Calculated properties

Compound; Symmetry; System; measured; Method; Remark; Result
MnAgNaTe2; Cm; at a pressure of 1.5 GPa; -; N12-SX; -; calculated band gap 1.56 eV
Ag2LiSbSe4; P-42m; -; -; DFT (PBEsol); -; volume 32.5 Å³/atom
Cu2Ni7; P-62m; -; -; DFT (PBEsol); -; "lattice constant a 6.768 Å; lattice constant c 2.417 Å; density 9.315 g/cm³; mean distance to the nearest neighbour 2.382 Å"
Ti3TaC2Ge2; Pmm2; +0.8% uniaxial strain parallel to [001]; -; r2SCAN meta-GGA; doubtful: the average over energy may be far from the value at the Fermi level itself, and can even change the other way; density of states within about 0.2 eV of the Fermi level 0.525 states/eV per atom
ZrTeSe4; C2/m; -3% isotropic strain within the (100) plane; -; DFT-LDA; -; volume 24.6 Å³/atom
PtBaN; P4_2/mmc; sheared by +6.75% between the [100] and [001] axes; -; LAK; -; density of states within about 0.2 eV of the Fermi level 0.287 states/eV per atom
BiCa4Se2Cl; I4/mmm; -; -; HSE06 hybrid DFT; -; "density 4.126 g/cm³; mean distance to the nearest neighbour 3.044 Å; lattice constant a 6.091 Å; lattice constant c 12.21 Å; mean distance from the Bi site to its 6 nearest neighbours 3.051 Å"
C6H9N5Pd; P-1; -; volume = 10.02 Å³/atom (150 K, diffraction); rVV10; -; volume 9.8 Å³/atom
P4S9; P2_1/c; -; -; rVV10; doubtful: the k-points may have missed a band edge, or a crossing of bands; mean electron mass 1.58 m_e
Co2MnTa; P4/mmm; two-up, one-down spin sequence; -; MS-PBEl; -; largest spin moment on one atom 1.962 μB
AuZnNi8Mg2; P-4m2; -; -; PET-OMat-S (machine-learned potential); without LO-TO splitting; top optical phonon 374 cm-1
ordered Mg0.8Zn0.2Se; R-3m; -; -; r2SCAN meta-GGA; -; "onset of strong absorption (10 per μm) 3.377 eV; reflectance at 589 nm 22.14 %; refractive index at 589 nm 2.777; extinction coefficient at 589 nm 0.002; refractive index at 193 nm 2.071; extinction coefficient at 193 nm 2.086"
InAl2GaAs2Sb2; Cm; -; -; WC; doubtful: it includes the strain energy of another functional's geometry; energy of formation -0.21 eV/atom
Zr2OF5; I4/mmm; -; -; SevenNet-l3i5 (machine-learned potential); -; "shear modulus (Hill average) 38.34 GPa; Young's modulus (Hill average) 102.9 GPa; Poisson's ratio (Hill average) 0.342"
HfSi3C4; Amm2; ordered, space group Pm; -; AK13; -; median energy of the optical transitions 6.292 eV
CaPAsO6; P312; -; -; revTPSS; doubtful; hole mass (harmonic mean over directions) 5.951 m_e